{"compound": "Hf5CN4", "space_group": "R-3m", "method": "PET-OMat-S (machine-learned potential)", "lowest optical phonon at the zone centre (negative if imaginary) [cm⁻¹]": 74.32}
{"compound": "SiGe", "space_group": "P-6m2", "system": "-0.5% equibiaxial strain in (10-10)", "method": "GW (G0W0@PBE)", "theoretical band gap [eV]": 0.79, "measured": "Si0.5Ge0.5 (alloy, amorphous): optical gap 1.45 eV (film, hydrogenated a-Si,Ge:H, about 50 at.% Ge, glow discharge, Tauc plot)"}
{"compound": "InAlAsSb", "space_group": "Pm", "method": "DFT-PBE", "formation energy [eV per atom]": -0.21}
{"compound": "TaW₄GeSi₉", "space_group": "I4mm", "system": "-0.5% equibiaxial strain in (001)", "method": "DFT-PBE", "lattice constant a [Å]": 3.233, "lattice constant c [Å]": 40.01, "density [g/cm³]": 9.859, "mean distance to the nearest neighbour [Å]": 2.629, "shortest distance from Ta to its first shell of neighbours [Å]": 2.664, "longest distance from Ta to its first shell of neighbours [Å]": 2.706}
{"compound": "Mg₂CdZnS₄", "space_group": "Pm", "system": "+0.75% equibiaxial strain in (010)", "method": "PET-OMAD-S (machine-learned potential)", "volume [Å³ per atom]": 22.4}
{"compound": "antifluorite K₂SnCl₆", "system": "biaxially strained by +2.25% in the (001) plane, cell otherwise fixed", "method": "DFT-PBE", "lowest optical phonon at the zone centre (negative if imaginary) [cm⁻¹]": -42.88}
{"compound": "Si₃Ge₃N₈", "space_group": "Pm", "method": "DFT (LDA)", "mean electron effective mass [electron masses]": 0.44}
{"compound": "Pb₂ZrTiO₆", "space_group": "R3m", "method": "DFT (LDA)", "theoretical smallest direct gap [eV]": 2.726}
{"compound": "bixbyite In₂O₃", "space_group": "Ia-3", "method": "r2SCAN+D4", "remark": "doubtful: it includes the strain energy of another functional's geometry", "formation energy [eV per atom]": -1.93, "measured": "formation enthalpy -907.1 kJ/mol (298 K)"}
{"compound": "In₂GaSe₃", "system": "nanosheet, uniaxial Δa/a0 = +0.5%, with a the shortest lattice vector", "method": "WC", "mean electron effective mass [electron masses]": 0.17}
{"compound": "Nb₂CAs MAX phase", "space_group": "P6₃/mmc", "method": "WC", "remark": "doubtful: it includes the strain energy of another functional's geometry", "formation energy [eV per atom]": -0.75}
{"compound": "Zr3TiO6Se2", "space_group": "Pm", "method": "SCAN", "remark": "doubtful", "hole mass (harmonic mean over directions) [m_e]": 0.611}
{"compound": "Pb₂FeNbO₆", "space_group": "P4/mmm", "method": "HSE03", "net magnetic moment [μB per atom]": 0.50}
{"compound": "Li6Cr2MnF18", "space_group": "P-3m1", "method": "PBE+U", "volume [Å³ per atom]": 10.8}
{"compound": "Ti₄Ni₄GeSi₃", "space_group": "Pm", "method": "WC", "remark": "doubtful: it includes the strain energy of another functional's geometry", "formation energy [eV per atom]": -0.85}
{"compound": "Sc3AlN4", "space_group": "C2/m", "system": "-2.4% biaxial strain in the (001) plane", "method": "GW (G0W0@PBE)", "theoretical smallest direct gap [eV]": 2.507}
{"compound": "Au₂AgSn", "space_group": "P-6m2", "method": "SevenNet-l3i5 (machine-learned potential)", "lowest optical phonon at the zone centre (negative if imaginary) [cm⁻¹]": 34.26}
{"compound": "ScInN₂", "space_group": "P4/mmm", "method": "DFT (LDA)", "formation energy [eV per atom]": -1.09}
{"compound": "L12 Fe₃Ga", "system": "-1.6% [001] uniaxial strain", "method": "DFT (LDA)", "volume [Å³ per atom]": 11.3, "measured": "unstrained Fe3Ga (Pm-3m): volume 12.45 Å³/atom (diffraction)"}
{"compound": "Mg₄S₃Te", "space_group": "P3m1", "method": "DFT-PBEsol", "lowest optical phonon at the zone centre (negative if imaginary) [cm⁻¹]": 37.13}
{"compound": "GeSO₃", "space_group": "P2₁/m", "method": "DFT-PBEsol", "static dielectric constant": 9.6}
{"compound": "BN", "space_group": "P-6m2", "system": "biaxially strained by +3% in the (0001) plane, cell otherwise fixed", "method": "DFT (LDA)", "remark": "doubtful", "hole mass (harmonic mean over directions) [m_e]": 0.919}
{"compound": "BaVO₂S", "space_group": "Pmm2", "system": "+2.25% [010] uniaxial strain", "method": "MACE-MPA-0 (machine-learned potential)", "remark": "doubtful: it relaxed to a cell whose proportions differ from the given one's by over 8%", "volume [Å³ per atom]": 18.7}
{"compound": "cubic TiS₂", "space_group": "Fd-3m", "system": "+2.25% equibiaxial strain in (001)", "method": "GFN1-xTB (tight binding)", "remark": "without LO-TO splitting", "highest zone-center phonon frequency [cm⁻¹]": 329}
{"compound": "In₂AlAs₃", "space_group": "C222₁", "method": "DFT (r2SCAN)", "mean electron effective mass [electron masses]": 0.06}
{"compound": "In2PAs", "space_group": "R-3m", "method": "GFN1-xTB (tight binding)", "elastic constant C44 [GPa]": 94.24, "Poisson's ratio (Hill average)": 0.318, "longitudinal speed of sound in a polycrystal [km/s]": 4.569, "transverse speed of sound in a polycrystal [km/s]": 2.358, "elastic Debye temperature [K]": 291.4}
{"compound": "ScB₅N₆", "space_group": "P-6m2", "system": "keeping the AlB₅N₆ lattice", "method": "DFT (LDA)", "remark": "doubtful", "density of states within about 0.4 eV of the Fermi level [states/eV per atom]": 0.085}
{"compound": "SrCaRu₂O₆", "space_group": "Amm2", "method": "DFT-PBEsol", "volume [Å³ per atom]": 11.4}
{"compound": "Ru₃Ir₅", "space_group": "Amm2", "system": "+1.2% equibiaxial strain in (001)", "method": "LAK", "theoretical band gap [eV]": 0.00}
{"compound": "Ga₃SbN₄", "space_group": "Amm2", "method": "revTPSS", "density of states within about 0.2 eV of the Fermi level [states/eV per atom]": 0.227}
{"compound": "CsMnCl₃", "space_group": "R-3m", "system": "+3% [1-100] uniaxial strain", "method": "DFT-PBE", "remark": "not the ground state", "largest spin moment on one atom [μB]": 4.826}
{"compound": "Hf₄S₇Se", "space_group": "P3m1", "system": "biaxially strained by -2.25% in the (0001) plane, cell otherwise fixed", "method": "PBE+D3(BJ)", "mean distance to the nearest neighbour [Å]": 2.529, "shortest distance from S to its first shell of neighbours [Å]": 2.517, "longest distance from S to its first shell of neighbours [Å]": 2.531}